DFT results

- tetragonal AlB₂N₂P in #119, -2.4% (001) biaxial strain: DFT (PBEsol) volume 9.0 Å³/atom
- L10 TiAl, -1% strain applied along the [110] axis: r2SCAN meta-GGA volume 16.0 Å³/atom
- zinc-blende GaAs in F-43m: GFN1-xTB (tight binding) volume 24.1 Å³/atom [experimental value: volume = 22.59 Å³/atom (diffraction)]
- rock-salt YSe, -1% (001) biaxial strain: DFT (PBE) volume 23.5 Å³/atom [experimental value: unstrained YSe (Fm-3m): volume = 23.19 Å³/atom (diffraction)]
- rhombohedral RbO₃Br in #160: optB88-vdW volume 17.8 Å³/atom
- c-BAs: optB88-vdW volume 14.1 Å³/atom [experimental value: volume = 13.63 Å³/atom (diffraction)]
- B2 ZrRu in #221, +1.5% (001) biaxial strain: DFT (PBE) volume 17.8 Å³/atom [experimental value: unstrained ZrRu (Pm-3m): volume = 17.16 Å³/atom (diffraction)]
- D022 VAl₃: DFT (PBE) volume 14.8 Å³/atom
- hexagonal VAs in #194: r2SCAN meta-GGA volume 15.1 Å³/atom
- beta-cristobalite SiO2 in I-42d: PBEsol+D3 (remark: doubtful: it relaxed to a cell whose proportions differ from the given one's by over 8%) volume 13.0 Å³/atom [experimental value: SiO2 (P3221): volume = 12.57 Å³/atom (diffraction)]
- delafossite LaCuO₂, pressure: 16 GPa: CHGNet 0.3.0 (machine-learned potential) volume 16.1 Å³/atom [experimental value: LaCuO2 (R-3m) at ambient pressure: volume = 18.10 Å³/atom (diffraction)]
- SrIr2 in Fd-3m: r2SCAN meta-GGA volume 19.1 Å³/atom
- zinc-blende ZnS in F-43m: DFT-LDA volume 18.5 Å³/atom [experimental value: volume = 19.84 Å³/atom (diffraction)]
- In2Si2O7 in C2/m: DFT (PBEsol) volume 12.1 Å³/atom [experimental value: volume = 11.89 Å³/atom (300 K, diffraction)]
- C15 HfZn₂: RPBE volume 16.9 Å³/atom [experimental value: volume = 16.34 Å³/atom (diffraction)]
- antifluorite Na2Se in Fm-3m: DFT-LDA volume 24.4 Å³/atom [experimental value: volume = 26.31 Å³/atom (diffraction)]